At the PET-OMat-S (machine-learned potential) level, Ga2InN2Sb (Cm) (remark: without LO-TO splitting) shows a maximum zone-center phonon frequency (no LO-TO splitting) of 524 cm-1. According to PET-OMat-S (machine-learned potential), Sc3Co6CdIn2 (C2/m) (remark: without LO-TO splitting) has a maximum zone-center phonon frequency (no LO-TO splitting) of 252 cm-1. At the PET-MAD-S 1.6 (machine-learned potential) level, KIF2 (P63/mmc) (remark: without LO-TO splitting) shows a maximum zone-center phonon frequency (no LO-TO splitting) of 482 cm-1. According to GGA-PBEsol, Ti3Rh (Pm-3n) (remark: without LO-TO splitting) has a maximum zone-center phonon frequency (no LO-TO splitting) of 309 cm-1. According to r²SCAN, Ta2Zr3 (Fmmm) (in the unit cell of Ta2Nb3) (remark: without LO-TO splitting) has a maximum zone-center phonon frequency (no LO-TO splitting) of 177 cm-1. At the PBEsol+D4 level, NaHF (C2/m) (remark: without LO-TO splitting) shows a maximum zone-center phonon frequency (no LO-TO splitting) of 4040 cm-1. According to r²SCAN, MgSnSe2 (R-3m) (at 2 GPa) (remark: without LO-TO splitting) has a maximum zone-center phonon frequency (no LO-TO splitting) of 300 cm-1. At the GGA-PBEsol level, LaSr4 (R-3m) (remark: without LO-TO splitting) shows a maximum zone-center phonon frequency (no LO-TO splitting) of 106 cm-1. At the GFN1-xTB (tight binding) level, ordered Ga0.5Al0.5As0.75Sb0.25 (Cmm2) (+2% uniaxial deformation along [010]) (remark: without LO-TO splitting) shows a maximum zone-center phonon frequency (no LO-TO splitting) of 330 cm-1. At the r²SCAN level, Mg3RhGa2 (Immm) (-2% uniaxial deformation along [100]) (remark: without LO-TO splitting) shows a maximum zone-center phonon frequency (no LO-TO splitting) of 298 cm-1. At the rVV10 level, low-pressure magnesium boronitride (ε_biax = -1.5% in the (0001) plane) (remark: without LO-TO splitting) shows a maximum zone-center phonon frequency (no LO-TO splitting) of 1803 cm-1. According to HSE06+D3(BJ), Al2Se5 (C2/m) (-2% uniaxial strain along [010]) (remark: without LO-TO splitting) has a maximum zone-center phonon frequency (no LO-TO splitting) of 474 cm-1. According to GGA-PBEsol, NbWAl (Cmcm) (remark: without LO-TO splitting) has a maximum zone-center phonon frequency (no LO-TO splitting) of 339 cm-1. According to GGA-PBEsol, L12 ZrPt3 (Pm-3m) (ε_biax = -0.75% in the (001) plane) (remark: without LO-TO splitting) has a maximum zone-center phonon frequency (no LO-TO splitting) of 183 cm-1. According to r²SCAN, NbFe2 (I4/mmm) (remark: without LO-TO splitting) has a maximum zone-center phonon frequency (no LO-TO splitting) of 269 cm-1. At the rigid-ion Morse (force field) level, cassiterite (stannic oxide) (ε_biax = -1.2% in the (100) plane) (remark: without LO-TO splitting) shows a maximum zone-center phonon frequency (no LO-TO splitting) of 868 cm-1. Measurements on unstrained SnO2 (rutile (cassiterite), P42/mnm) find a highest zone-centre phonon of 773 cm⁻¹ (Raman). At the GGA-PBEsol level, CaYZn4 (F-43m) (remark: without LO-TO splitting) shows a maximum zone-center phonon frequency (no LO-TO splitting) of 202 cm-1. At the GGA-PBEsol level, In2AlP2As (I-4m2) (at 2 GPa) (remark: without LO-TO splitting) shows a maximum zone-center phonon frequency (no LO-TO splitting) of 413 cm-1. At the GFN1-xTB (tight binding) level, ordered Sn0.125Ge0.125Si0.75 (Pmm2) (shear strain of +1.5% between the [010] and [001] directions) (remark: without LO-TO splitting) shows a maximum zone-center phonon frequency (no LO-TO splitting) of 461 cm-1. According to GGA-PBEsol, YNaO2 (R-3m) (in the unit cell of YCuO2) (remark: without LO-TO splitting) has a maximum zone-center phonon frequency (no LO-TO splitting) of 755 cm-1. At the r²SCAN level, ZrN (P-62m) (remark: without LO-TO splitting) shows a maximum zone-center phonon frequency (no LO-TO splitting) of 685 cm-1. At the r²SCAN level, Ba2Ag2S2Se (C2/m) (ε_biax = +3% in the (001) plane) (remark: without LO-TO splitting) shows a maximum zone-center phonon frequency (no LO-TO splitting) of 214 cm-1. At the rVV10 level, RhRu (Pm-3m) (on the lattice of RhAl) (remark: without LO-TO splitting) shows a maximum zone-center phonon frequency (no LO-TO splitting) of 190 cm-1. At the GGA-PBEsol level, NbRu4Al3 (Pmmm) (remark: without LO-TO splitting) shows a maximum zone-center phonon frequency (no LO-TO splitting) of 345 cm-1. According to rev-vdW-DF2, WZ indium(III) arsenide (+1.6% strain along [0001], no Poisson relaxation) (remark: without LO-TO splitting) has a maximum zone-center phonon frequency (no LO-TO splitting) of 204 cm-1. Experimentally, InAs (P63mc) has a highest zone-centre phonon of 217.2 cm⁻¹ (nanostructure, 78 K, Raman scattering). At the Stillinger-Weber (force field) level, Zn3S2Se (Imm2) (remark: without LO-TO splitting) shows a maximum zone-center phonon frequency (no LO-TO splitting) of 453 cm-1. According to HSE06, MgYScNi2 (I-4m2) (remark: without LO-TO splitting) has a maximum zone-center phonon frequency (no LO-TO splitting) of 338 cm-1. According to GGA-PBEsol, ordered Ag2Te0.5Se0.5 (P4mm) (remark: without LO-TO splitting) has a maximum zone-center phonon frequency (no LO-TO splitting) of 225 cm-1. At the GGA-PBEsol level, Zr2NiSi2 (Immm) (remark: without LO-TO splitting) shows a maximum zone-center phonon frequency (no LO-TO splitting) of 394 cm-1. At the GGA-PBEsol level, LaAg4Ga2 (I4/mmm) (remark: without LO-TO splitting) shows a maximum zone-center phonon frequency (no LO-TO splitting) of 203 cm-1. According to PET-OMat-S (machine-learned potential), BAl3P3As (Pmm2) (remark: without LO-TO splitting) has a maximum zone-center phonon frequency (no LO-TO splitting) of 619 cm-1. According to SevenNet-0+D3(BJ) (machine-learned potential), NaPdO6Br (P312) (remark: without LO-TO splitting) has a maximum zone-center phonon frequency (no LO-TO splitting) of 616 cm-1.